Simulation summary

## Be<sub>2</sub>TaScSn<sub>2</sub> (P-3m1, no. 164), at 4 GPa
PBEsol results
cell volume per atom: 16 Å3/atom

## NaCl-type sodium bromide
PBE results
cell volume per atom: 28 Å3/atom
measured: volume 26.65 Å³/atom (305 K, diffraction)

## YC2 (P6/mmm)
PBE results
cell volume per atom: 11 Å3/atom
measured: YC2 (I4/mmm): volume 13.95 Å³/atom (diffraction)

## Li<sub>3</sub>SeS<sub>2</sub> (P4/mmm, no. 123), at 10 GPa
PET-OMat-S (machine-learned potential) results
cell volume per atom: 14 Å3/atom

## Ba<sub>2</sub>SrZr<sub>3</sub>O<sub>9</sub> (Cmmm, no. 65)
MACE-MPA-0 (machine-learned potential) results
cell volume per atom: 15 Å3/atom

## LiNbO3-type manganese metastannate, biaxial ε<sub>∥</sub> = -1.5%, (0001) plane
PET-OMat-S (machine-learned potential) results
cell volume per atom: 12 Å3/atom
measured: unstrained MnSnO3 (R-3): volume 12.02 Å³/atom (diffraction)

## Hf<sub>3</sub>CN<sub>2</sub> (Immm, no. 71)
PET-OMat-S (machine-learned potential) results
cell volume per atom: 12 Å3/atom

## ScInSiGeO<sub>7</sub> (P1, no. 1), biaxial ε<sub>∥</sub> = -2.4%, (001) plane
SevenNet-0 (machine-learned potential) results
cell volume per atom: 12 Å3/atom

## YSc<sub>2</sub>In<sub>2</sub>N<sub>5</sub> (Imm2, no. 44), biaxial ε<sub>∥</sub> = +2%, (001) plane
r²SCAN results
cell volume per atom: 13 Å3/atom

## InGa5N6 (P3m1)
GFN1-xTB (tight binding) results
cell volume per atom: 14 Å3/atom

## NbMoN2 (P-6m2), at 2.5 GPa
PBE results
cell volume per atom: 10 Å3/atom

## NbMoSSe3 (P3m1)
LDA results
cell volume per atom: 20 Å3/atom